PET-OMat-S (machine-learned potential) gives In₃GaSe₄ (I422) (0.5 GPa) a volume of 27 Å³/atom. Experimentally, TiO2 (I41/amd) has a volume of 11.36 Å³/atom (diffraction). GGA-PBE gives anatase titanium dioxide (I4₁/amd) a volume of 12 Å³/atom. When Al (Fm-3m) is measured, the volume is 16.60 Å³/atom (diffraction). SCAN gives hcp aluminum a volume of 16 Å³/atom. GGA-PBEsol gives PtNiGe (P6₃/mmc) a volume of 14 Å³/atom. rev-vdW-DF2 predicts that Pb₂OS (P-4m2) has a volume of 23 Å³/atom. PET-MAD-S 1.6 (machine-learned potential) gives Cu₃PBi (P-6m2) a volume of 20 Å³/atom. rev-vdW-DF2 gives RhPtP₂F₂ (P3m1) (1.5 GPa) a volume of 16 Å³/atom. PET-OMAD-S (machine-learned potential) predicts that TaSiC₂ (P6₃mc) (P3m1 atomic arrangement with 50% mixed pairs) has a volume of 12 Å³/atom. MACE-MPA-0+D3(BJ) (machine-learned potential) gives Rb2N2O3Se2S (Pm) (-0.8% biaxial strain in the (001) plane) a volume of 24 Å³/atom. PET-MAD-S 1.6 (machine-learned potential) predicts that SnGeSi₄N₈ (Pm) (+3% (001) biaxial strain) has a volume of 12 Å³/atom. SevenNet-0 (machine-learned potential) gives HfZrN₂ (Pmmn) (-2% (001) biaxial strain) a volume of 12 Å³/atom. Experiment gives Al4Zr3C6 (R3m) a volume of 11.97 Å³/atom (diffraction). r²SCAN predicts that Al₄Zr₃C₆ (R-3m) has a volume of 12 Å³/atom. rev-vdW-DF2 predicts that Sn₈S₃Se₃Te₂ (Pm) (+3% uniaxial strain parallel to [100]) has a volume of 28 Å³/atom. DFT-LDA predicts that B₂Te₃ (R-3c) has a volume of 25 Å³/atom. SevenNet-0+D3(BJ) (machine-learned potential) gives WMoS₂Te₂ (P3m1) (+0.75% (0001) biaxial strain) a volume of 20 Å³/atom. In the lab, BaTiO3 (Pm-3m) shows a volume of 12.86 Å³/atom (diffraction). MACE-MPA-0+D3(BJ) (machine-learned potential) predicts that cubic barium titanate (Pm-3m) has a volume of 13 Å³/atom. GGA-PBE predicts that W₃Ta₅ (P2/m) has a volume of 17 Å³/atom. r²SCAN gives W₂C (ditungsten carbide) (P-31m) (+1.2% (10-10) biaxial strain) a volume of 13 Å³/atom. GGA-PBEsol predicts that HfZrS₄ (Cmmm) has a volume of 22 Å³/atom. PBE+D3(BJ) gives Mg₈S₅Se₃ (P3m1) a volume of 24 Å³/atom. GGA-PBEsol predicts that NaZnO4 (P2/m) (+1.5% uniaxial strain along [010]) has a volume of 11 Å³/atom. In the lab, HfN (Fm-3m) shows a volume of 11.53 Å³/atom (diffraction). rev-vdW-DF2 predicts that rock salt hafnium nitride (Fm-3m) has a volume of 12 Å³/atom. r²SCAN predicts that Ba₂ZrSnO₆ (P4/mmm) (+1% uniaxial strain parallel to [100]) has a volume of 15 Å³/atom. PET-OMAD-S+D3(BJ) (machine-learned potential) gives NaLiNb2O6 (R3) (-1.6% biaxial strain in the (11-20) plane) a volume of 11 Å³/atom. GGA-PBEsol gives PbH₂ (lead dihydride) (Pnma) a volume of 16 Å³/atom. GGA-PBEsol predicts that CuCdInO₃ (P3m1) (15 GPa) has a volume of 11 Å³/atom. In the lab, unstrained Gd2CuO4 (I4/mmm) shows a volume of 12.85 Å³/atom (diffraction). GGA-PBE gives Gd₂CuO₄ (gadolinium cuprate) (I4/mmm) (+3% (001) biaxial strain) a volume of 14 Å³/atom. r²SCAN predicts that SnSi₄C₅ (R3m) (9 GPa) has a volume of 11 Å³/atom. As measured, Al2O3 (C2/m) has a volume of 9.37 Å³/atom (diffraction). rigid-ion Morse (force field) gives theta-alumina a volume of 9 Å³/atom. SevenNet-0 (machine-learned potential) predicts that Ag3Ga (Pm-3m) has a volume of 18 Å³/atom. In experiments on AuSn (P63/mmc), the volume is 22.35 Å³/atom (diffraction). PET-OMat-S (machine-learned potential) gives delta-AuSn a volume of 24 Å³/atom. PET-OMAD-S+D3(BJ) (machine-learned potential) predicts that YAgO2 (P63/mmc) (+3.6% biaxial strain in the (0001) plane) has a volume of 17 Å³/atom.